Co2Fe3Pt (space group P4/mmm), biaxially strained by -0.75% in the (001) plane
functional: PBEsol
a: 3.740 angstrom
c: 10.08 angstrom
crystallographic density Dx: 11.32 g/cm³
mean nearest-neighbour (NN) spacing: 2.485 angstrom
minimum first-shell coordination distance d_min of Co: 2.415 angstrom
longest Co–X distance (X = first-shell neighbor): 2.645 angstrom

4H-gallium nitride, initial space group P63mc
functional: PBE+D3(BJ)
a: 3.139 angstrom
c: 10.37 angstrom
crystallographic density Dx: 6.282 g/cm³
mean nearest-neighbour (NN) spacing: 1.947 angstrom
minimum nearest-neighbour distance for Ga: 1.936 angstrom
measured: GaN (wurtzite, P63mc): density 6.15 g/cm³

AlGa6N7 (space group C2/m), biaxially strained by -0.5% in the (100) plane
functional: PBE
a: 9.523 angstrom
unit-cell parameter b: 4.218 angstrom
c: 6.676 angstrom
crystallographic density Dx: 6.793 g/cm³
mean nearest-neighbour (NN) spacing: 2.093 angstrom
minimum first-shell coordination distance d_min of Ga: 2.102 angstrom

Co9MoTa2 (space group R-3m), -1.6% strain applied along the [0001] axis
functional: PBEsol
a: 5.084 angstrom
c: 18.12 angstrom
crystallographic density Dx: 12.13 g/cm³
mean nearest-neighbour (NN) spacing: 2.444 angstrom
minimum first-shell coordination distance d_min of Mo: 2.509 angstrom
longest Mo–X distance (X = first-shell neighbor): 2.542 angstrom

O13Pb4SeV3 (space group R3m)
functional: PBE+U
a: 7.262 angstrom
c: 17.87 angstrom

ordered LiIn0.75Ga0.25Se2 (space group R3m), biaxially strained by +1% in the (0001) plane
functional: PBE
a: 8.451 angstrom
c: 20.69 angstrom
crystallographic density Dx: 4.180 g/cm³
mean nearest-neighbour (NN) spacing: 2.503 angstrom
minimum first-shell coordination distance d_min of Ga: 2.331 angstrom
longest Ga–X distance (X = first-shell neighbor): 2.587 angstrom

AsSSbTe2 (space group R3m)
functional: PBE+D3(BJ)
a: 4.015 angstrom
c: 28.45 angstrom
crystallographic density Dx: 6.071 g/cm³
mean nearest-neighbour (NN) spacing: 2.830 angstrom
minimum first-shell coordination distance d_min of Sb: 2.848 angstrom
longest Sb–X distance (X = first-shell neighbor): 2.954 angstrom

InLa2Mn2 (space group P4/mbm)
functional: PBE
a: 7.596 angstrom
c: 4.305 angstrom

ordered AlP0.6As0.4 (space group R3m), biaxially strained by +3% in the (0001) plane
functional: PBEsol
a: 4.045 angstrom
c: 47.35 angstrom
crystallographic density Dx: 2.804 g/cm³
mean nearest-neighbour (NN) spacing: 2.404 angstrom
minimum first-shell coordination distance d_min of P: 2.373 angstrom
longest P–X distance (X = first-shell neighbor): 2.441 angstrom

Nb2AsP (space group Imm2), +2% biaxial strain in the (100) plane
functional: PBEsol
a: 3.299 angstrom
unit-cell parameter b: 3.471 angstrom
c: 11.68 angstrom
crystallographic density Dx: 7.247 g/cm³
mean nearest-neighbour (NN) spacing: 2.555 angstrom
minimum first-shell coordination distance d_min of As: 2.604 angstrom

ceria (CeO2), +1.5% strain applied along the [111] axis
functional: PBE
a: 5.472 angstrom
crystallographic density Dx: 6.980 g/cm³
mean nearest-neighbour (NN) spacing: 2.359 angstrom
minimum first-shell coordination distance d_min of O: 2.359 angstrom
longest O–X distance (X = first-shell neighbor): 2.400 angstrom
average lateral strain: -0.536 %
measured: unstrained CeO2 (Fm-3m): density 7.3 g/cm³ (given as specific gravity); unstrained CeO2 (fluorite, Fm-3m): a = 5.411 Å (powder, after six TPR/OSC redox cycles, XRD)

NaNO2 (space group Imm2)
functional: PBEsol
a: 3.547 angstrom
unit-cell parameter b: 5.418 angstrom
c: 5.522 angstrom
crystallographic density Dx: 2.159 g/cm³
mean nearest-neighbour (NN) spacing: 1.566 angstrom
measured: a = 3.642, b = 5.375, c = 5.653 Å (diffraction, on the paper's own axes), density 2.168 g/cm³ (body-centered orthorhombic)

AlAsIn2P2 (space group Cm), -2% strain applied along the [010] axis
functional: PBEsol
a: 13.63 angstrom
unit-cell parameter b: 4.018 angstrom
c: 5.862 angstrom
crystallographic density Dx: 4.500 g/cm³
mean nearest-neighbour (NN) spacing: 2.439 angstrom
minimum first-shell coordination distance d_min of Al: 2.359 angstrom

In2GaSe2S (space group Cm)
functional: PBE+D3(BJ)
a: 19.76 angstrom
unit-cell parameter b: 3.884 angstrom
c: 9.319 angstrom
crystallographic density Dx: 5.076 g/cm³
mean nearest-neighbour (NN) spacing: 2.526 angstrom
lattice parameter β (conventional cell): 116.4 degrees

Ca2BiVO6 (space group I4/m)
functional: PBE
a: 5.686 angstrom
c: 8.283 angstrom
crystallographic density Dx: 5.408 g/cm³
mean nearest-neighbour (NN) spacing: 2.050 angstrom

Pb6SSe2Te3 (space group C2), +0.8% biaxial strain in the (100) plane
functional: PBE
a: 7.748 angstrom
unit-cell parameter b: 13.72 angstrom
c: 7.860 angstrom
crystallographic density Dx: 7.674 g/cm³
mean nearest-neighbour (NN) spacing: 3.027 angstrom
minimum first-shell coordination distance d_min of Pb: 2.890 angstrom

ordered Hf0.25Zr0.75O2 (space group P-4m2)
functional: PBE
a: 3.614 angstrom
c: 10.54 angstrom
crystallographic density Dx: 7.001 g/cm³
mean nearest-neighbour (NN) spacing: 2.076 angstrom
minimum first-shell coordination distance d_min of Hf: 2.068 angstrom
longest Hf–X distance (X = first-shell neighbor): 2.068 angstrom

K2BaSi4 (space group Ima2)
functional: PBE
a: 10.04 angstrom
unit-cell parameter b: 19.20 angstrom
c: 8.971 angstrom
crystallographic density Dx: 2.520 g/cm³
mean nearest-neighbour (NN) spacing: 2.805 angstrom
minimum first-shell coordination distance d_min of Si: 2.404 angstrom

CdS3Zn2 (space group P3m1)
functional: PBE
a: 3.949 angstrom
c: 19.57 angstrom
crystallographic density Dx: 4.265 g/cm³
mean nearest-neighbour (NN) spacing: 2.385 angstrom
minimum first-shell coordination distance d_min of Cd: 2.510 angstrom
longest Cd–X distance (X = first-shell neighbor): 2.552 angstrom

BBa2Cl17Zr6 (space group I4/m)
functional: PBEsol
a: 11.50 angstrom
c: 9.863 angstrom
crystallographic density Dx: 3.656 g/cm³
mean nearest-neighbour (NN) spacing: 2.529 angstrom
minimum first-shell coordination distance d_min of B: 2.282 angstrom
longest B–X distance (X = first-shell neighbor): 2.308 angstrom
measured: a = 11.473, c = 9.881 Å (diffraction)

ordered Mg0.125Zn0.125Hg0.75Se0.125S0.125Te0.75 (space group R3m)
functional: PBEsol
a: 8.920 angstrom
c: 21.93 angstrom
crystallographic density Dx: 7.153 g/cm³
mean nearest-neighbour (NN) spacing: 2.637 angstrom
minimum first-shell coordination distance d_min of S: 2.350 angstrom
longest S–X distance (X = first-shell neighbor): 2.646 angstrom

AlGaInLuO6 (space group Cm)
functional: PBE
a: 12.08 angstrom
unit-cell parameter b: 3.262 angstrom
c: 6.061 angstrom
crystallographic density Dx: 6.752 g/cm³
mean nearest-neighbour (NN) spacing: 1.941 angstrom
lattice parameter β (conventional cell): 96.72 degrees

HfSn3S8 (space group C2/m), +1% biaxial strain in the (100) plane
functional: r²SCAN+D3(BJ)
a: 13.36 angstrom
unit-cell parameter b: 3.681 angstrom
c: 12.82 angstrom
crystallographic density Dx: 4.718 g/cm³
mean nearest-neighbour (NN) spacing: 2.564 angstrom
minimum first-shell coordination distance d_min of S: 2.549 angstrom

beta-diniobium nitride (space group P-31m), biaxially strained by -2.4% in the (0001) plane
functional: PBEsol
a: 5.136 angstrom
c: 5.055 angstrom
crystallographic density Dx: 8.619 g/cm³
mean nearest-neighbour (NN) spacing: 2.127 angstrom
minimum first-shell coordination distance d_min of N: 2.125 angstrom
longest N–X distance (X = first-shell neighbor): 2.132 angstrom
measured: unstrained Nb2N (phase not stated): density 8.31 g/cm³ (X-ray); unstrained Nb2N (β, P-31m): a = 5.267, c = 4.988 Å